Computed values

Formula & Symmetry & System & Theory & Remark & Result & lab value \\
\hline
PbSiO3 & Pm-3m & -3% biaxial strain in the (001) plane & LC-ωPBE & - & calculated minimum direct band gap 8.353 eV & - \\
SrCoCu2O4 & P4/mmm & - & optB88-vdW+U & doubtful: it includes the strain energy of another functional's geometry & E_mix (ref. SrCu3O4 and SrCo3O4, both P4/mmm) -22.79 meV/atom & - \\
NbAl & P21/m & - & r²SCAN & - & D(E) averaged from about 0.2 eV below to about 0.2 eV above EF 0.497 states/eV per atom; Fermi-surface average of vF 4.498 10⁵ m/s; directionally averaged bare plasma frequency 4.459 eV; ρ × λ (directional average) 13.57 10⁻¹⁶ Ω m² & - \\
NiPtF6 & R-3 & -1.5% biaxial strain in the (10-10) plane & B1WC & - & magnetic moment 0.25 Bohr magnetons per atom & unstrained NiPtF6 (LiSbF6 type, R-3): saturation moment per atom 0.136 μB (4.2 K, magnetization vs 1/H) \\
MgTi3N & Pm-3m & - & vdW-DF & - & formation energy from the elements -0.79 eV per atom & - \\
Mo2PtRh & I4/mmm & - & r²SCAN+rVV10 & - & D(E) averaged from about 0.2 eV below to about 0.2 eV above EF 0.667 states/eV per atom; Fermi-surface average of vF 5.252 10⁵ m/s & - \\
Sc4HfTiIn6 & I4/mmm & +2.25% biaxial strain in the (001) plane & LDA+SOC & - & calculated band-gap energy 0.00 eV & - \\
RbK2ScCl6 & R-3 & - & PET-OMat-S (machine-learned potential) & - & bulk modulus B 15 GPa & - \\
B19 TiAu martensite & - & -3% biaxial strain in the (100) plane & HSE & - & lowest ω_opt(Γ) (< 0 if imaginary) 82.32 cm⁻¹ & - \\
LaW2Si2C & P4/mmm & - & r²SCAN & - & mass per unit volume 9.715 g/cm³; mean nearest-neighbor separation 2.335 angstrom; a 4.229 angstrom; cell length c 5.493 angstrom; W-site bond length averaged over the 2 nearest neighbours 2.115 angstrom & - \\
LiCu6Ge & P-6m2 & on the lattice of PdCu6Ge & GGA-PBEsol & - & D(E) averaged from about 0.2 eV below to about 0.2 eV above EF 0.296 states/eV per atom & - \\
Sc3CoIn2 & P4/mmm & - & HSE & without LO-TO splitting & maximum zone-center phonon frequency (no LO-TO splitting) 263 cm⁻¹ & - \\
SrLaO4 & Cm & +2.25% biaxial strain in the (100) plane & SOGGA & doubtful: the average over energy may be far from the value at the Fermi level itself, and can even change the other way & D(E) averaged from about 0.2 eV below to about 0.2 eV above EF 1.093 states/eV per atom & - \\
AgMg3Zn2 & Amm2 & - & MACE-MPA-0 (machine-learned potential) & - & transverse elastic wave velocity in the polycrystal 2.000 km s⁻¹; Debye temperature (elastic) 253.4 K & - \\
VP & P-6m2 & - & r²SCAN+rVV10 & - & calculated band-gap energy 0.00 eV & - \\
tin triphosphide & Pmm2 & on the lattice of SnAs3 & DFT-LDA & - & D(E) averaged from about 0.2 eV below to about 0.2 eV above EF 0.466 states/eV per atom & - \\
AuIrS2 & R-3m & - & PET-OMAD-S+D3(BJ) (machine-learned potential) & - & bulk modulus B 124 GPa & - \\
YPt4Ag & F-43m & - & PET-MAD-S 1.6 (machine-learned potential) & - & formation energy from the elements -0.79 eV per atom & - \\
RbHg2InSe4 & I222 & on the lattice of CsHg2InSe4 & r²SCAN & without LO-TO splitting & maximum zone-center phonon frequency (no LO-TO splitting) 242 cm⁻¹ & - \\
V2Pd & P4/nmm & - & PET-OMat-S (machine-learned potential) & - & cell volume per atom 14.1 Å^3/atom & - \\
SrAgF4 & I4/mcm & - & DFT-LDA & - & D(E) averaged from about 0.4 eV below to about 0.4 eV above EF 0.449 states/eV per atom & - \\
Sc3HfZr2P6 & C2/m & - & HSE & - & D(E) averaged from about 0.4 eV below to about 0.4 eV above EF 0.302 states/eV per atom; E_mix (ref. ScHfP2 and ScZrP2, both R-3m) -0.482 meV/atom & - \\
ZrPtNi4 & F-43m & at 2.5 GPa & rSCAN & - & D(E) averaged from about 0.2 eV below to about 0.2 eV above EF 0.934 states/eV per atom & - \\
Ca3AgMg2 & P4/mmm & on the lattice of Ca3AgIn2 & HSEsol & - & calculated band-gap energy 0.00 eV & - \\
Al2Se5 & I4/m & +2% uniaxial strain along [100], other dimensions held & AM05 & - & strain energy 1.311 meV/atom; uniaxial normal stress (compression negative) 0.925 GPa & - \\
IrRhCdGa & F-43m & - & PET-OMAD-S (machine-learned potential) & - & cell volume per atom 14.8 Å^3/atom & - \\
Si & C2/m & - & EDIP (force field) & - & cell volume per atom 21.3 Å^3/atom & Si (Fd-3m): volume 20.02 Å³/atom (300 K, diffraction) \\
B7P2As3Sb2 & R3m & - & PET-MAD-S 1.6 (machine-learned potential) & - & second-order elastic constant C44 99.53 GPa; Poisson's ratio (Hill) 0.172; Vickers hardness HV from an empirical formula 16.85 GPa; longitudinal acoustic velocity (polycrystalline average) 7.494 km s⁻¹; transverse elastic wave velocity in the polycrystal 4.715 km s⁻¹; Debye temperature (elastic) 636.4 K & - \\
InAl3PAs3 & P3m1 & - & r²SCAN & - & cell volume per atom 23.6 Å^3/atom & - \\
zinc silicon diphosphide & P-4m2 & - & HLE17 & - & calculated band-gap energy 1.41 eV & ZnSiP2 (I-42d): band gap 2.08 eV (300 K, pseudodirect, reflectance spectra) \\
Pt4AgTiCu4 & Pmmm & at 10 GPa & HSE & - & D(E) averaged from about 0.2 eV below to about 0.2 eV above EF 0.304 states/eV per atom & - \\
Mg2SeTe & R-3m & -1.6% biaxial strain in the (0001) plane & PET-OMAD-S (machine-learned potential) & - & strain energy 3.954 meV/atom; direction-averaged in-plane stress σip (positive for tension) -1.732 GPa & - \\